Simulation summary

| formula | space group | system | method | remark | heat of formation [eV atom⁻¹] | expt. |
|---|---|---|---|---|---|---|
| orthorhombic CsLiGe$_{2}$ | Imm2, No. 44 | - | PET-MAD-S 1.6 (machine-learned potential) | doubtful: it relaxed to a cell whose proportions differ from the given one's by over 8% | 0.09 | - |
| cubic Li$_{2}$TaNbO$_{6}$ | Fm-3m, No. 225 | - | r2SCAN meta-GGA | - | -2.74 | - |
| monoclinic hafnium titanate | P2$_{1}$/m, No. 11 | - | r2SCAN meta-GGA | - | -3.50 | HfTiO4 (orthorhombic alpha-PbO2 type, disordered, Pbcn): formation enthalpy = -2034 kJ/mol (powder, 298 K, oxide-melt solution calorimetry with tabulated oxide enthalpies) |
| HfSi3C4 | P3m1 | - | GGA-PBE | - | -0.16 | - |
| tetragonal Sr$_{2}$ScTaO$_{6}$ | P4/mmm, No. 123 | - | GGA-PBEsol | doubtful: it includes the strain energy of another functional's geometry | -3.38 | - |
| hexagonal Tm$_{5}$Mn$_{6}$Co$_{13}$C$_{6}$ | P6/mmm, No. 191 | - | GGA-PBE | - | -0.14 | - |
| orthorhombic CaNi$_{2}$SnO$_{6}$ | Amm2, No. 38 | - | PBE+U | - | -1.56 | - |
| tetragonal AuBiO$_{2}$ | P4mm, No. 99 | - | PBE+D3(BJ) | - | -0.35 | - |
| cubic Sr$_{2}$ZrPbO$_{6}$ | Fm-3m, No. 225 | - | optB88-vdW | doubtful: it includes the strain energy of another functional's geometry | -2.84 | - |
| ZrTiSiN | R3m | - | DFT-LDA | - | -1.30 | - |
| In2PBr | P-6m2 | - | r2SCAN meta-GGA | doubtful: it includes the strain energy of another functional's geometry | -0.30 | - |
| cubic spinel zinc thioindate | - | - | GGA-PBE | doubtful: it includes the strain energy of another functional's geometry | -0.64 | - |
| hexagonal Ga$_{2}$TeSe | P-6m2, No. 187 | ordered P-6m2 structure with 5% unlike-atom pairs | DFT-LDA | doubtful: it includes the strain energy of another functional's geometry | -0.38 | - |
| cubic LiRuSc$_{2}$ | Fm-3m, No. 225 | - | SevenNet-0 (machine-learned potential) | - | -0.39 | - |
| ZrNbIr2 | Amm2 | - | BLYP | - | -0.79 | - |
| monoclinic Pt$_{8}$GeSi$_{7}$ | Pm, No. 6 | - | rev-vdW-DF2 | doubtful: it includes the strain energy of another functional's geometry | -0.59 | - |